TlCrP2O7 (P21/c): theory against experiment

Volume. Calculations give 13.35 Å³/atom with r2SCAN+U. In the lab it is 13.25 Å³/atom (diffraction).